DFT results

With mTASK, we obtain for Te substituting for Cl in PdSe6Cl2 [P21/c] (12.5% Te) a calculated widest band gap in the vicinity of the Fermi level of 0.806 eV and a calculated occupied-unoccupied gap of 0.477 eV.
Calculations on K2Cd2STe2 [C2/m, no. 12] with HISS+SOC yield a calculated widest band gap in the vicinity of the Fermi level of 2.479 eV and a calculated occupied-unoccupied gap of 2.479 eV.
Calculations on Mg4SnSiO8 [P3m1, no. 156] with HSE06 hybrid DFT yield a calculated widest band gap in the vicinity of the Fermi level of 4.841 eV and a calculated occupied-unoccupied gap of 4.841 eV.
With HSE06 hybrid DFT, we obtain for the neutral yttrium vacancy in NaYTl2Cl6 [R-3, no. 148] (simulation box of 40 atoms) a calculated widest band gap in the vicinity of the Fermi level of 2.627 eV, a calculated occupied-unoccupied gap of 1.283 eV, a net spin magnetisation per cell of 1 μB and a largest local spin magnetic moment μ_spin of 0.282 μB.
With PBE0, we obtain for a neutral S vacancy in In2TeS4 [I4/m] (28-atom cell) a calculated widest band gap in the vicinity of the Fermi level of 2.791 eV and a calculated occupied-unoccupied gap of 2.791 eV.
Calculations on Ag2BiAlS4 [Pmn21, no. 31] with r²SCAN+SOC yield a calculated widest band gap in the vicinity of the Fermi level of 1.172 eV and a calculated occupied-unoccupied gap of 1.172 eV.
Calculations on P substituting for As in Cs2SrCdAs2 [P-4m2] (1 in 16) with HSE06 hybrid DFT yield a calculated widest band gap in the vicinity of the Fermi level of 1.237 eV and a calculated occupied-unoccupied gap of 1.237 eV.
With HSE06 hybrid DFT, we obtain for the neutral zinc vacancy (site 7 of 7) in HgZn7SeTe7 [Pm, no. 6] (simulation box of 32 atoms) a calculated widest band gap in the vicinity of the Fermi level of 1.366 eV and a calculated occupied-unoccupied gap of 0.000 eV.
With MGGAC, we obtain for tellurium replacing selenium (next to 4 Mg) in Mg4PbSe5 [Imm2, no. 44] (5% Te doping) a calculated widest band gap in the vicinity of the Fermi level of 1.998 eV and a calculated occupied-unoccupied gap of 1.998 eV.
As measured, undoped InGaS3 (P61) has a band gap of 2.73 eV (imaging spectroscopic ellipsometry). Calculations on ruthenium replacing gallium in InGaS3 [P61, no. 169] (1-in-6 replacement) with r2SCAN meta-GGA yield a calculated widest band gap in the vicinity of the Fermi level of 0.551 eV and a calculated occupied-unoccupied gap of 0.000 eV.
With r2SCAN meta-GGA, we obtain for ScVO3 [Pnma] a calculated widest band gap in the vicinity of the Fermi level of 0.349 eV and a calculated occupied-unoccupied gap of 0.345 eV.
With r2SCAN meta-GGA, we obtain for the neutral arsenic vacancy in GaBAs2 [I-42d, no. 122] (simulation box of 64 atoms) a calculated widest band gap in the vicinity of the Fermi level of 0.953 eV and a calculated occupied-unoccupied gap of 0.000 eV.
Calculations on bismuth replacing antimony (site 2 of 2) in B7P3As2Sb2 [R3m, no. 160] (1-in-8 replacement) with HSEsol+SOC yield a calculated widest band gap in the vicinity of the Fermi level of 0.434 eV and a calculated occupied-unoccupied gap of 0.434 eV.
Calculations on antimony replacing phosphorus (site 6 of 6) in In7P6As [Cm, no. 8] (16.7% Sb doping) with DD-r²SCANH yield a calculated widest band gap in the vicinity of the Fermi level of 0.816 eV and a calculated occupied-unoccupied gap of 0.816 eV.
Measurements on LiNbO3 (R3c) find a band gap of 3.76 eV (powder, diffuse reflectance). With HSE12s, we obtain for rhombohedral LiNbO3 [R3c, no. 161] a calculated widest band gap in the vicinity of the Fermi level of 5.293 eV and a calculated occupied-unoccupied gap of 5.293 eV.
With HSE06 hybrid DFT, we obtain for Ga substituting for Zn (site 4 of 4) in Zn4STe3 [P3m1] (1 in 16) (remark: doubtful) a calculated widest band gap in the vicinity of the Fermi level of 1.172 eV.
Calculations on Ga6AlBAs8 [Pm, no. 6] with HSE06 hybrid DFT yield a calculated widest band gap in the vicinity of the Fermi level of 1.043 eV and a calculated occupied-unoccupied gap of 1.043 eV.
With SG4, we obtain for HfSnPt2S8 [Cm, no. 8] a calculated widest band gap in the vicinity of the Fermi level of 0.858 eV and a calculated occupied-unoccupied gap of 0.858 eV.
Calculations on a neutral cesium antisite on the potassium site in CsKCd2P2 [P-3m1, no. 164] (simulation box of 24 atoms) with r²SCAN0 yield a calculated widest band gap in the vicinity of the Fermi level of 1.880 eV and a calculated occupied-unoccupied gap of 1.880 eV.
Calculations on the neutral selenium vacancy (site 6 of 7) in a sheet of V2Pt3S3Se7 (simulation box of 30 atoms) with HSE06 hybrid DFT yield a calculated widest band gap in the vicinity of the Fermi level of 0.543 eV, a calculated occupied-unoccupied gap of 0.543 eV, a net spin magnetisation per cell of 4 μB and a largest local spin magnetic moment μ_spin of 1.349 μB.
Calculations on NbBr2I2 [Immm] with HSE06+D3(BJ) yield a calculated widest band gap in the vicinity of the Fermi level of 1.750 eV and a calculated occupied-unoccupied gap of 1.750 eV.
Calculations on nitrogen replacing oxygen (site 1 of 4) in CuZnP2O7 [C2, no. 5] (1-in-28 replacement) with HSEsol (remark: doubtful) yield a calculated widest band gap in the vicinity of the Fermi level of 1.941 eV.
When undoped CaTa4O11 (P6322) is measured, the band gap is 4.4 eV (powder). Calculations on phosphorus replacing oxygen (site 3 of 3) in CaTa4O11 [P6322, no. 182] (1-in-22 replacement) with revPBE0 yield a calculated widest band gap in the vicinity of the Fermi level of 2.765 eV, a calculated occupied-unoccupied gap of 2.765 eV, a net spin magnetisation per cell of 1 μB and a largest local spin magnetic moment μ_spin of 0.535 μB.
Calculations on yttrium replacing calcium in okayamalite (Ca2B2SiO7) (1-in-8 replacement) with DFT (PBEsol) (remark: doubtful: the cell isn't fully relaxed) yield a calculated widest band gap in the vicinity of the Fermi level of 5.256 eV and a calculated occupied-unoccupied gap of 0.000 eV.
Calculations on bismuth replacing manganese in thortveitite-type Mn2P2O7 (1-in-8 replacement) with HSE06 hybrid DFT (remark: not the ground state) yield a calculated widest band gap in the vicinity of the Fermi level of 1.879 eV, a calculated occupied-unoccupied gap of 1.879 eV, a net spin magnetisation per cell of 36 μB and a largest local spin magnetic moment μ_spin of 4.501 μB.
With HSE06 hybrid DFT, we obtain for copper replacing zinc in BeZnS2 [Pna21, no. 33] (1-in-8 replacement) a calculated widest band gap in the vicinity of the Fermi level of 3.396 eV, a calculated occupied-unoccupied gap of 0.990 eV, a net spin magnetisation per cell of 1 μB and a largest local spin magnetic moment μ_spin of 0.546 μB.
Calculations on Cd4Sn5GeO16 [P-1, no. 2] with optPBE-vdW yield a calculated widest band gap in the vicinity of the Fermi level of 1.095 eV and a calculated occupied-unoccupied gap of 1.095 eV.
With DD-RSH-CAM, we obtain for YSc6InN8 [C2/m, no. 12] a calculated widest band gap in the vicinity of the Fermi level of 1.615 eV and a calculated occupied-unoccupied gap of 1.615 eV.
With HSE06 hybrid DFT, we obtain for strontium replacing lanthanum in a sheet of LaTlI (1-in-8 replacement) (remark: doubtful) a calculated widest band gap in the vicinity of the Fermi level of 0.506 eV, a net spin magnetisation per cell of 0.500 μB and a largest local spin magnetic moment μ_spin of 0.032 μB.
Experiment gives WO3 (monoclinic) a band gap of 2.6 eV (approximate value). Calculations on WO3 [P-421m, no. 113] with DFT (PBEsol) yield a calculated widest band gap in the vicinity of the Fermi level of 1.177 eV and a calculated occupied-unoccupied gap of 1.177 eV.
Calculations on chlorine replacing sulfur in Cs2PdS2 [Immm, no. 71] (1-in-14 replacement) with PBE0 yield a calculated widest band gap in the vicinity of the Fermi level of 2.139 eV, a calculated occupied-unoccupied gap of 2.139 eV, a net spin magnetisation per cell of 1 μB and a largest local spin magnetic moment μ_spin of 0.564 μB.
With HSE06 hybrid DFT, we obtain for BaPo [Fm-3m] a calculated widest band gap in the vicinity of the Fermi level of 2.083 eV and a calculated occupied-unoccupied gap of 2.083 eV.